* ZrMo31S64 (space group P-6m2): hybrid DFT (HSE06) calculated band gap 0.2 eV
* SiPN₃ (space group P2₁): DFT (r2SCAN) calculated band gap 4.9 eV
* CdInSbTe (space group R3m): HSE06+D3 calculated band gap 1.0 eV
* Na5Mn2(CO3)2(PO4)2 (space group P-1): r2SCAN+U calculated band gap 1.0 eV
* NiNd₂BaO₅ (space group Immm): hybrid DFT (HSE06) (remark: 4f levels left out) calculated band gap 3.5 eV
* SnSbSe₂Cl (space group C2/m): hybrid DFT (HSE06) calculated band gap 0.8 eV
* AsTeS₂ (space group P1): DD-RSH-CAM with spin-orbit coupling calculated band gap 2.2 eV
* brownmillerite Al₂Ca₂O₅: hybrid DFT (HSE06) calculated band gap 5.3 eV
* Ag₃Ge₅P₆ (space group I4̄3m): hybrid DFT (HSE06) calculated band gap 0.9 eV; vs observed: band gap 0.76 eV (single crystal, p-type)
* ZrGa₂₄In₇N₃₂ (space group P4̄3m): r2SCANh calculated band gap 0.0 eV
* SrFeIrO6 (space group P312): DFT (r2SCAN) calculated band gap 0.5 eV
* RhNbGe (space group Pnma): r2SCAN+rVV10 calculated band gap 0.0 eV
* SnMgNd₂O₆ (space group P2₁/c): r2SCAN+rVV10 (remark: 4f levels left out) calculated band gap 5.0 eV
* Sc2(HPO3)3 (space group Pnma): DD-RSH-CAM calculated band gap 8.9 eV
* 3C-SiC (space group F-43m): hybrid DFT (HSE06) calculated band gap 2.2 eV; vs observed: band gap 2.3 eV (β, sphalerite, 298 K)
* Al₇Gd₈SbO₂₄ (space group P1̄): hybrid DFT (HSE06) calculated band gap 3.7 eV
* Gd₂Ge₂O₇ (space group P1): hybrid DFT (HSE06) calculated band gap 5.2 eV
* Al₂Ca₃Si₃O₁₂ garnet, start: r²SCAN: GW (G₀W₀@r2SCAN) calculated band gap 8.6 eV
* Nb₅Te₂ (space group I4/mmm): rev-vdW-DF2 calculated band gap 0.0 eV
* OsAl3 (space group P42/mnm): hybrid DFT (HSE06) calculated band gap 0.8 eV
* KDySe2 (space group R-3m): hybrid DFT (HSE06) (remark: 4f levels left out) calculated band gap 2.7 eV
* Zn₂MgTe₂Se (space group Cmc2₁), start: r²SCAN: GW (G₀W₀@r2SCAN) calculated band gap 3.1 eV
* alpha-MoCs₂O₄: hybrid DFT (HSE06) calculated band gap 6.3 eV
* Y13Mg2 (space group C2/m): DFT (r2SCAN) calculated band gap 0.0 eV
* In₂Mg₃Ge₃ (space group Pnma): DFT-PBEsol calculated band gap 0.0 eV
* Zn₅Se₄S (space group I4̄): hybrid DFT (HSE06) calculated band gap 2.6 eV; vs observed: ZnS0.2Se0.8 (P63mc): band gap 2.84 eV (nanostructure, UV-vis absorption edge)
* RaGe₄O₉ (space group P321): hybrid DFT (HSE06) calculated band gap 5.0 eV
* CdC₄HO₄N₃·2H₂O (space group P2₁/c): hybrid DFT (HSE06) calculated band gap 5.2 eV
* rhombohedral CuLaO₃: r2SCAN+U calculated band gap 0.7 eV
* HgAg₂SiTe₂S₂ (space group C2): hybrid DFT (HSE06) calculated band gap 1.2 eV
* Zn₂Ag₂Ca₃P₄ (space group P3̄m1): hybrid DFT (HSE06) calculated band gap 0.1 eV
* sodalite-type Al₆Ca₄O₁₃: DD-r2SCANH calculated band gap 7.7 eV